* Rb2O6IBr in R3m, substitutional N on the O site (next to 1 I), N doping level: 16.7%: r²SCAN+D3(BJ) calculated largest E_g near the Fermi energy 1.621 eV, calculated HOMO-LUMO gap 1.055 eV
* ordered Ge0.5Si0.5O2 in Cmmm, neutral O vacancy (next to 2 Ge and 1 Si), supercell of 24 atoms: PBE0@PBE calculated largest E_g near the Fermi energy 4.102 eV, calculated HOMO-LUMO gap 4.102 eV
* Al3AsP2 in P3m1, neutral Al vacancy (next to 3 As and 1 P), supercell of 24 atoms: LDA calculated largest E_g near the Fermi energy 0.821 eV, calculated HOMO-LUMO gap 0.000 eV
* magnesium metasilicate in C2/m: HSEsol calculated largest E_g near the Fermi energy 6.174 eV, calculated HOMO-LUMO gap 6.174 eV; vs expt.: MgSiO3 (enstatite, Pbca): band gap = 8.8 eV (300 K, normal-incidence specular reflectance)
* In2GeSiO7 in Cm: HSE06@PBE calculated largest E_g near the Fermi energy 4.169 eV, calculated HOMO-LUMO gap 4.169 eV
* LiBGeO4 in I-4, neutral Cu interstitial, 35-atom cell: RPBE calculated largest E_g near the Fermi energy 1.546 eV, calculated HOMO-LUMO gap 0.000 eV
* ordered Sn0.5Ge2.5N4 in R-3m, substitutional C on the N site (next to 4 Ge), 1 out of 16: GGA-PBE (remark: doubtful: the moment doesn't fit the electron count, so bands are partly filled on this k-mesh) calculated largest E_g near the Fermi energy 0.793 eV, calculated HOMO-LUMO gap 0.000 eV
* Ga4In3P7 in P1, substitutional Al on the In site (site 2 of 3), 1 out of 6: GGA-PBEsol calculated largest E_g near the Fermi energy 1.258 eV, calculated HOMO-LUMO gap 1.258 eV
* Li4H3O3Br in P21/m, substitutional Co on the Li site (site 1 of 3), Co doping level: 12.5%: PBE0 (remark: doubtful) calculated largest E_g near the Fermi energy 2.728 eV
* GeSi2O6 in C2, Al substituting for Si, 1 in 8: GGA-PBEsol calculated largest E_g near the Fermi energy 4.472 eV, calculated HOMO-LUMO gap 0.000 eV
* Al4Se3S in P3m1, Fe substituting for Al (site 2 of 4), 1 in 16: LAK (remark: doubtful) calculated largest E_g near the Fermi energy 0.402 eV
* Bi2Se3O10 in C2/c: HSE03 calculated largest E_g near the Fermi energy 4.477 eV, calculated HOMO-LUMO gap 4.477 eV
* Hg2ZnS2Se in P3m1: PBE0 calculated largest E_g near the Fermi energy 1.132 eV, calculated HOMO-LUMO gap 1.132 eV
* GeBi4Te7 in P-3m1, neutral Bi vacancy (site 2 of 2), supercell of 36 atoms: r²SCAN (remark: doubtful: the moment doesn't fit the electron count, so bands are partly filled on this k-mesh) calculated largest E_g near the Fermi energy 0.581 eV, calculated HOMO-LUMO gap 0.000 eV; vs expt.: undoped GeBi4Te7 (P-3m1): band gap = 0.21 eV (electrical resistivity)
* ZnGeN2 in R-3m, neutral N vacancy, 28-atom cell: r²SCAN+rVV10 calculated largest E_g near the Fermi energy 1.027 eV, calculated HOMO-LUMO gap 0.000 eV; vs expt.: undoped ZnGeN2 (beta-NaFeO2-type orthorhombic, Pna21): band gap = 3.4 eV (powder, UV-vis diffuse reflectance)
* tetragonal zinc phosphide: r²SCAN calculated largest E_g near the Fermi energy 0.671 eV, calculated HOMO-LUMO gap 0.671 eV; vs expt.: band gap = 1.51 eV (300 K)
* defect chalcopyrite CdIn2Te4 in I-4, neutral Li interstitial, 35-atom cell: rSCAN calculated largest E_g near the Fermi energy 1.228 eV, calculated HOMO-LUMO gap 0.000 eV; vs expt.: undoped CdIn2Te4 (I-4): band gap = 1.15 eV (293 K, indirect, unpolarized, optical absorption)
* titania(B): r²SCANh calculated largest E_g near the Fermi energy 4.011 eV, calculated HOMO-LUMO gap 4.011 eV; vs expt.: band gap = 3.0 eV (TiO2 (B), n-type)
* GaInS3 in R32, substitutional Ge on the Ga site, Ge doping level: 25%: HSE (remark: doubtful: the moment doesn't fit the electron count, so bands are partly filled on this k-mesh) calculated largest E_g near the Fermi energy 0.424 eV, calculated HOMO-LUMO gap 0.000 eV, total spin magnetic moment of the cell 0.734 μ_B, maximum spin magnetic moment on a single atom 0.158 μ_B; vs expt.: undoped GaInS3 (P61): band gap = 2.73 eV (imaging spectroscopic ellipsometry)
* magnesium silicon nitride in R-3m: PBE0 calculated largest E_g near the Fermi energy 6.565 eV, calculated HOMO-LUMO gap 6.565 eV; vs expt.: MgSiN2 (Pna21): band gap = 5.6 eV (X-ray emission and absorption)
* Al2PAs in R3m, neutral Al vacancy (next to 1 As and 3 P), 28-atom cell: HSE06+D3(BJ) calculated largest E_g near the Fermi energy 1.360 eV, calculated HOMO-LUMO gap 0.301 eV, maximum spin magnetic moment on a single atom 0.271 μ_B
* In4S5Se in C2, Cd substituting for In (site 2 of 2), 1 in 16: HSE calculated largest E_g near the Fermi energy 0.834 eV, calculated HOMO-LUMO gap 0.362 eV, total spin magnetic moment of the cell 1 μ_B, maximum spin magnetic moment on a single atom 0.199 μ_B
* potassium arsenide in P63/mmc: SCAN calculated largest E_g near the Fermi energy 0.491 eV, calculated HOMO-LUMO gap 0.491 eV
* FeAs2 in Pnnm: mBJ calculated largest E_g near the Fermi energy 0.713 eV, calculated HOMO-LUMO gap 0.713 eV; vs expt.: band gap = 0.2 eV (marcasite)
* PbSi3C4 in P3m1: mBJ calculated largest E_g near the Fermi energy 1.096 eV, calculated HOMO-LUMO gap 1.096 eV
* AlInO3 in P1, neutral In-on-Al antisite (4-fold site), supercell of 30 atoms: r²SCAN calculated largest E_g near the Fermi energy 2.278 eV, calculated HOMO-LUMO gap 2.278 eV
* ordered Sn0.25Si0.25Ge0.5 in Cm, neutral Ge-on-Si antisite (site 3 of 3), supercell of 36 atoms: HSE calculated largest E_g near the Fermi energy 0.565 eV, calculated HOMO-LUMO gap 0.565 eV
* antimony selenoiodide in P21/c, substitutional S on the Se site, 1 out of 12: r²SCAN+rVV10 calculated largest E_g near the Fermi energy 1.546 eV, calculated HOMO-LUMO gap 1.546 eV; vs expt.: undoped SbSeI (Pnma): band gap = 1.7 eV (single crystal, indirect)
* AlBNP in R3m, neutral P interstitial, supercell of 28 atoms: LDA calculated largest E_g near the Fermi energy 0.286 eV, calculated HOMO-LUMO gap 0.000 eV
* ordered Ge0.5Si2.5N4 in I-4, substitutional C on the N site (next to 1 Ge and 2 Si), C doping level: 6.25%: PBE0@PBE (remark: doubtful) calculated largest E_g near the Fermi energy 2.976 eV
* scandium aluminate in R32, substitutional Ga on the Al site, 1 out of 8: PBE0 calculated largest E_g near the Fermi energy 7.002 eV, calculated HOMO-LUMO gap 7.002 eV
* ZnS in P3m1, Cl substituting for S (site 8 of 8), 12.5% Cl: r²SCAN (remark: doubtful: the moment doesn't fit the electron count, so bands are partly filled on this k-mesh) calculated largest E_g near the Fermi energy 0.960 eV, calculated HOMO-LUMO gap 0.000 eV; vs expt.: undoped ZnS (phase not stated): band gap = 3.8 eV (direct)